Compound	Space group	Case	Method	Remark	Result	observed
ordered Hf0.5Ti0.5Si2	F222	-	DFT-r2SCAN	-	E_form -0.48 eV per atom	-
ordered Si0.5Sn0.5(001)	Pmma	H-passivated thin film, t = 12.2 Å	DFT-PBE	-	conduction band minimum below the vacuum level 4.15 eV	-
ordered Ge0.5Si0.5O2(100)	Cmmm	t_film = 6.1 Å	DFT-PBEsol	-	conduction band minimum below the vacuum level 5.01 eV	-
GdB6	Pm-3m	V_B⁰ center, in the boron-rich limit, using a cell of 28 atoms	PET-OMat-S (machine-learned potential)	-	formation enthalpy 2.97 eV	-
AgPd3	Pm-3m	-	DFT-PBE	doubtful	ΔE_mix vs. Fm-3m Ag and Fm-3m Pd -12.56 meV per atom	-
zinc-blende CdS	-	-	DFT-PBEsol	-	B0 62 GPa	CdS (P63mc): bulk modulus = 59 GPa
AgAu	R-3m	In_Ag center, 1 out of 16	DFT-PBEsol	-	DOS within ~0.4 eV of EF 0.290 states/eV per atom	-
ordered GeS0.5Se0.5	Pmc21	freestanding sheet, 3 layers thick	HSE06@PBE	doubtful	IP 4.72 eV	GeS0.5Se0.5 (alloy, Pnma): ionisation energy = 5.6 eV (XPS)
FeCoNi	Imm2	V_Fe⁰ center, 27-atom host supercell, chemical potentials taken from the elemental phases	DFT-r2SCAN	doubtful: it includes the strain energy of another functional's geometry	formation enthalpy 1.23 eV	-
CoAgAl(11-20)	P3m1	t_film = 7.0 Å	DFT-PBE	-	work function φ 4.27 eV	-
HfPtS4	-	freestanding sheet	DFT (LDA)	-	IP 6.25 eV	-
ordered Mo0.5W0.5Se2	P-3m1	Sb_Se center (site 2 of 4), 1 out of 24	DFT-PBE	doubtful	total spin magnetic moment of the cell 0.000 μ_B; largest on-site spin moment 0.000 μ_B	-
BaPbTi2O6	I4mm	-	PET-OMat-S+D3(BJ) (machine-learned potential)	doubtful: the cell and its end members may not have kept one structure	mixing enthalpy with respect to P4mm BaTiO3 and P4mm PbTiO3 1.017 meV per atom	-
HfZrN	Pmn21	-	DFT-PBEsol	-	unit cell dimension a 3.244 Å; b lattice parameter 5.407 Å; lattice constant c 5.263 Å; ρ_calc 10.21 g/cm^3; nearest-neighbor distance averaged over all atoms 2.230 Å; minimum interatomic distance 2.219 Å	-
Cu2InGaO4	Pmma	V_Cu⁰ center (site 2 of 2), supercell of 32 atoms	DFT-r2SCAN	-	total spin magnetic moment of the cell 1 μ_B; largest on-site spin moment 0.170 μ_B	-
Sc2InAlN4	Pmmm	-	DFT-PBEsol	-	average volume per atom 11.0 Å³ per atom	-